First-principles data

According to PET-OMAD-S (machine-learned potential), 2H delafossite CuAlO₂ (remark: without LO-TO splitting) has a highest phonon wavenumber at q = 0 (without LO–TO splitting) of 823 cm⁻¹. As measured, CuAlO2 (delafossite 3R, R-3m) has a highest zone-centre phonon of 773 cm⁻¹ (powder, 300 K, Raman spectroscopy).
At the MACE-MPA-0 (machine-learned potential) level, NbSiC₂ (No. 156) shows an elastic stiffness constant C44 of 41.76 GPa, a ν_VRH of 0.347, a v_L (polycrystal) of 6.439 km s⁻¹, a transverse wave speed c_T in a polycrystalline solid of 3.116 km s⁻¹ and an elastic-constant Debye temperature T_D of 448.2 K.
According to DFT-PBE, YAg₂B₂C (No. 139) (lattice fixed to that of YNi₂B₂C) has a DOS within ~0.2 eV of E_F of 0.234 states/eV per atom.
According to WC, hexagonal TiB₂ (biaxial ε_∥ = -4.5%, (0001) plane) has a V/N of 8 Å^3/atom. In the lab, unstrained TiB2 (P6/mmm) shows a volume of 8.55 Å³/atom (diffraction).
According to DFT-PBEsol, BeZnS₂ (No. 115) (-0.5% [100] uniaxial strain) has a V/N of 17 Å^3/atom.
According to HSE06@PBE, LiPN₂ (No. 122) has a computed E_gap of 5.1 eV.
According to DFT-PBEsol, Li₂F (No. 164) has a formation enthalpy of -1.9 eV per atom.
According to DFT-r2SCAN, rock-salt CsF (Fm-3m) (at 2 GPa) has a unit cell dimension a of 5.886 Å, a density ρ of 4.948 g/cm3, a mean NN distance of 2.943 Å, a min. F–1NN distance of 2.943 Å, a maximum distance from F to its first-shell neighbors of 2.943 Å and a ΔV/V of -6.263 %. Experiment gives CsF (Fm-3m) at ambient pressure a density of 4.64 g/cm³ (single crystal). Experiment gives CsF (cF8, Fm-3m) at ambient pressure a = 6.01 Å.
According to PBEsol on HSE06 bands with spin–orbit coupling, YScAlN₃ (No. 156) has an isotropic average of the electron mobility at T = 300 K of 490.1 cm2/V·s, an electron mobility (⊥ c, 300 K) of 491.7 cm2/V·s, a μ_e along c at 300 K of 486.9 cm2/V·s, a 300 K electron mobility averaged within the strain plane of 491.7 cm2/V·s, an electron mobility perpendicular to the strained plane at 300 K of 486.9 cm2/V·s and an isotropically averaged hole mobility (T = 300 K) of 308.1 cm2/V·s.
At the DFT (LDA) level, fcc Ti shows a V/N of 16 Å^3/atom. Measurements on Ti (P63/mmc) find a volume of 17.66 Å³/atom (diffraction).
According to SCAN, HfNiGe (No. 216) (lattice fixed to that of HfNiSn) has a highest spin moment of any atom of 0.000 μB.
At the DFT-PBEsol level, HfNbN₂ (No. 187) shows a direction-averaged ρλ of 13.73 10⁻¹⁶ Ω m², a resistivity–mean free path product in the basal plane of 10.75 10⁻¹⁶ Ω m², a ρ_0 × λ (∥ c) of 30.89 10⁻¹⁶ Ω m², a ν_VRH of 0.238, a v_L (polycrystal) of 6.944 km s⁻¹ and a transverse wave speed c_T in a polycrystalline solid of 4.070 km s⁻¹.
At the revTPSS level, ringwoodite (Mg₂SiO₄) (under an applied pressure of 5 GPa) shows a m_e* of 0.38 m₀.
According to DFT-PBEsol, CuGaSe2 (R-3m) has a lowest q = 0 optical phonon frequency ν_opt (minus sign if imaginary) of 59.03 cm⁻¹.
At the DFT-PBEsol level, TiNbC (No. 156) (remark: without LO-TO splitting) shows a highest phonon wavenumber at q = 0 (without LO–TO splitting) of 633 cm⁻¹.
According to DFT-PBEsol, β-Mg₂Si (ε = +1.6% along [111], all other strain components zero) has a total energy per atom referenced to zero strain of 1.853 meV atom⁻¹ and an axial stress under uniaxial loading (tensile positive) of 1.760 GPa.